formula	symmetry	case	functional	result	experiment
In2OSc6	Fm-3m, no. 225	(110) surface plane	r2SCAN	workfunction 3.4 eV	-
nickel orthosilicate (Ni2SiO4)	Fd-3m, no. 227	-	r2SCAN	maximum local magnetic moment 1.66 μ_B; magnetic polarization J 0.00 T; energy of the lowest non-ferromagnetic order relative to the ferromagnetic state -3 meV per magnetic atom	Ni2SiO4 (Pnma): ordered moment = 2.03 μB (for Ni, 2 K, neutron powder diffraction)